Computed values

Task: estimate the DFT (PBEsol) result for B2 AlCo (+1.6% biaxial strain in the (001) plane).
Answer: phonon-induced electrical resistivity parallel to the basal plane at room temperature 4.266 μΩ-cm, phonon contribution to the c-axis resistivity at room temperature 4.505 μΩ-cm, electron-phonon mass enhancement parameter λ 0.071 and conduction-electron mean free path at room temperature 57.01 nm
In experiments on unstrained AlCo (Pm-3m), the resistivity is 14 μΩ cm (295 K).

Task: estimate the PBEsol+D3(BJ) result for cubic InP [F-43m, no. 216] (at 2 GPa).
Answer: electron effective mass 0.07 m_e
Experiment gives InP (zincblende, F-43m) at ambient pressure an electron mass of 0.08 m_e (298 K).

Q: What does DFT (PBEsol) give for B19 PtTi?
A: The volume per atom is 15.1 Å3/atom.
When PtTi (Pm-3m) is measured, the volume is 16.26 Å³/atom (diffraction).

Q: What does DFT (PBEsol) give for MgZnO2 [R3m] (+1.5% biaxial strain in the (0001) plane, other dimensions held) (remark: without LO-TO splitting)?
A: The highest-frequency Γ mode without LO–TO splitting is 523 1/cm.

Task: estimate the r2SCAN meta-GGA result for rock-salt CaS [Fm-3m].
Answer: bulk modulus K 61 GPa
Measurements on CaS (Fm-3m) find a bulk modulus of 56.7 GPa (oldhamite, XRD under pressure).

Q: What does DFT-LDA give for Na3KBr4 [Pm-3m, no. 221]?
A: The volume per atom is 26.7 Å3/atom.

Task: estimate the GW (G0W0 from PBE) result for tetragonal ZrO2 (+3% biaxial strain in the (001) plane, other dimensions held).
Answer: calculated smallest direct gap 5.066 eV
Experiment gives ZrO2 (tetragonal, P42/nmc) a smallest direct gap of 5.87 eV (film, nanostructure, 5 nm layers in Al2O3 nanolaminate, Al2O3 absorption subtracted, optical transmission and reflection).

Task: estimate the DFT (PBEsol) result for δ-SnAu [P63/mmc, no. 194] (at 4 GPa).
Answer: resistivity ρ at 300 K 10.4 μΩ-cm
In the lab, SnAu (P63/mmc) at ambient pressure shows a resistivity of 11.1 μΩ cm (298 K).

Q: What does PET-MAD-S 1.6 (machine-learned potential) give for Ge2SiC [P-4m2, no. 115] (-2% uniaxial strain along [001])?
A: The volume per atom is 16.2 Å3/atom.

Q: What does r2SCAN meta-GGA give for Co2LaB2 [I4/mmm, no. 139] (+3% uniaxial strain along [001])?
A: The D(E) averaged from about 0.2 eV below to about 0.2 eV above EF is 0.429 states/eV per atom, the free-carrier plasma energy averaged over all directions is 3.830 eV, the free-carrier plasma energy in the ab plane is 3.648 eV, the c-axis unscreened plasma energy is 4.170 eV, the directionally averaged resistivity–mean free path product is 14.33 10⁻¹⁶ Ω m² and the resistivity–mean free path product in the basal plane is 15.61 10⁻¹⁶ Ω m².

Task: estimate the DFT (PBEsol) result for La4O4SeS [C2/m, no. 12].
Answer: GH 52.03 GPa, Hill-averaged Young's modulus 133.8 GPa, highest Γ-point phonon frequency of the simulation cell 454.5 1/cm, mixing energy relative to La2O2S and La2O2Se in the P-3m1 structure 4.677 meV/atom, Poisson's ratio (Voigt–Reuss–Hill average) 0.286 and longitudinal wave velocity of the polycrystalline aggregate 5.304 km s⁻¹

Q: What does MACE-MPA-0 (machine-learned potential) give for B19 IrMo?
A: The ΔEf is -0.33 eV/atom.